DFT results

Calculations on the neutral Nᵢ defect in AlTi [P6̄m2, hexagonal] (36-atom host supercell) with r2SCAN yield a density of electronic states g(E) within roughly 0.4 eV on either side of the Fermi level of 0.901 states/eV per atom. Calculations on Y2Re4SiGeC2 [Amm2] with PW91 yield a density of electronic states g(E) within roughly 0.4 eV on either side of the Fermi level of 0.537 states/eV per atom. With MACE-MPA-0 (machine-learned potential), we obtain for CLi₂Sr₂Te (100) [Pmn2₁, orthorhombic] (t_film = 6.2 Å) a surface formation energy of 0.15 J m⁻². With r2SCAN, we obtain for a neutral Zn-on-Mg antisite (site 1 of 2) in Mg3Zn2O5 [R-3m] (40-atom cell) a computed largest Eg near the Fermi energy of 3.165 eV and a computed energy gap between occupied and unoccupied states of 3.165 eV. With PET-OMat-S (machine-learned potential), we obtain for chalcopyrite MgP₂Si a bulk modulus K of 70 GPa. With PBEsol, we obtain for wurtzite CdTe a unit-cell edge length a of 4.569 Å, a c-axis length of 7.494 Å, a crystal density of 5.884 g/cm³, a mean nearest-neighbor separation of 2.801 Å and a shortest interatomic distance of 2.801 Å. As measured, it has a = 4.57, c = 7.47 Å and a density of 5.9 g/cm³ (wurtzite, 300 K). Calculations on HgS (101̄0) [P6₃mc, hexagonal] (t_film = 10.8 Å) with PBEsol yield a surface formation energy of 0.34 J m⁻². With PBEsol, we obtain for CuNa₂S₄Ti [P6̄m2, hexagonal] a unit-cell edge length a of 4.002 Å and a c-axis length of 11.72 Å. Calculations on the neutral V_{In} defect in ordered In₀.₅Ga₀.₅S [Pmn2₁, orthorhombic] (32-atom host supercell) with PBEsol yield a mean radial displacement of the defect's first coordination shell (positive outward) of 0.028 Å and a maximum host-atom displacement Δr_max of 0.614 Å. With PBE+D3(BJ), we obtain for the neutral V_{Ti} defect in Pt₃Se₁₀Ti₂ [P3̄m1, trigonal] (45-atom host supercell) a density of electronic states g(E) within roughly 0.4 eV on either side of the Fermi level of 0.372 states/eV per atom. With rev-vdW-DF2, we obtain for ordered WSe₁.₅Te₀.₅ [P1̄, triclinic] a unit-cell edge length a of 3.361 Å, a lattice parameter b of 5.806 Å and a c-axis length of 13.80 Å. With r2SCAN, we obtain for the Zn_{Al} defect (next to 4 Al, 2 Cu and 6 Ti) in Al₃CuTi₂ [Cm, monoclinic] (16.7% Zn-doped) a density of electronic states g(E) within roughly 0.4 eV on either side of the Fermi level of 0.708 states/eV per atom. With PBE, we obtain for wurtzite GaP [P6₃mc, hexagonal] an atomic volume of 20.9 Å³ per atom. In experiments on GaP (F-43m), the volume is 20.24 Å³/atom (diffraction). Calculations on the As_{Sn} defect in Ag₆InSn [P4/mmm, tetragonal] (+3% (001) epitaxial strain, dopant fraction 1/4) with PBEsol (remark: doubtful) yield a density of electronic states g(E) within roughly 0.4 eV on either side of the Fermi level of 0.267 states/eV per atom. Calculations on the (11-20) surface of In2PSb [R-3m] (8.0 Å film) with PBEsol yield an electron work function of 4.16 eV. Calculations on CoFeNi (100) [I4mm, tetragonal] (t_film = 3.7 Å) with PBEsol yield a mean nearest-neighbor separation of 2.321 Å, a film thickness (nucleus to nucleus) of 2.356 Å and a shortest interatomic distance of 2.199 Å. Calculations on the (11-20) surface of In3Al2AsSb4 [R3m] (8.9 Å film) with PBEsol yield an EA of 4.03 eV. With LDA, we obtain for AgTi₂Zn (110) [P4/mmm, tetragonal] (t_film = 6.0 Å) a magnetization M of 0.00 μB per atom. With vdW-DF-cx, we obtain for the neutral Liᵢ defect in stishovite (O₂Si) [P4₂/mnm, tetragonal] ((001)-oriented, in-plane biaxial strain of +1.5%, supercell size 24 atoms) a computed largest Eg near the Fermi energy of 5.084 eV and a computed energy gap between occupied and unoccupied states of 0.000 eV. In experiments on undoped O2Si (P42/mnm), the optical gap is 8.75 eV (single crystal, 290 K, optical absorption threshold). With PBE, we obtain for FeRuV₂ [P4/mmm, tetragonal] a magnetization M of 0.31 μB per atom. With PBEsol, we obtain for CGa₂O (112̄0) [R3m, rhombohedral] (t_film = 6.6 Å) a surface formation energy of 1.28 J m⁻². Calculations on a sheet of Ga2SeS [R3m] (1 layer) with r2SCAN+D3(BJ) (remark: doubtful: it includes the strain energy of another functional's geometry) yield a formation energy of -0.70 eV per atom. With r2SCAN, we obtain for a (110) film of CuZnO2 (about 8 Å thick ({110} on the underlying tetragonal axes), with Pb for the outermost Cu) a magnetization M of 0.12 μB per atom. With AM05, we obtain for Mg4Ni3 [C2/m] a computed band gap of 0.00 eV.